Calculated properties

realgar (arsenic(II) sulfide) in P2_1/c, no. 14 by r2SCAN+rVV10 => magnetization M 0.00 Bohr magnetons per atom
tetragonal Cu3SiO4 in I-42m, no. 121 by r2SCAN+U+rVV10 => magnetization M 0.00 Bohr magnetons per atom
tetragonal TiNbIr2 in I4/mmm, no. 139 by DFT-r2SCAN (remark: the magnetic order is undecided) => magnetization M 0.00 Bohr magnetons per atom
zeta-Fe2N-type tungsten semicarbide by DFT-PBEsol => magnetization M 0.00 Bohr magnetons per atom
orthorhombic LuHf2N in Cmmm, no. 65 by DFT-r2SCAN => magnetization M 0.00 Bohr magnetons per atom
monoclinic Fe3Ir2 in C2/m, no. 12 by DFT-r2SCAN => magnetization M 0.00 Bohr magnetons per atom
orthorhombic CdInSbTe in Pmn2_1, no. 31 by r2SCAN+rVV10 => magnetization M 0.00 Bohr magnetons per atom
Sr5(BO3)3Cl in C2221 by PBE0 => magnetization M 0.00 Bohr magnetons per atom
orthorhombic CuGeAsTe in Pmn2_1, no. 31 by r2SCAN+rVV10 => magnetization M 0.00 Bohr magnetons per atom
triclinic C2S7Cl6 in P-1, no. 2 by r2SCAN+rVV10 => magnetization M 0.00 Bohr magnetons per atom
orthorhombic Cs2AgF4 in Cmce, no. 64 by DFT-r2SCAN => magnetization M 0.14 Bohr magnetons per atom; vs measured: saturation moment per atom = 0.1286 μB (saturation magnetization)
zinc-blende InAs in F-43m by r2SCAN+rVV10 => magnetization M 0.00 Bohr magnetons per atom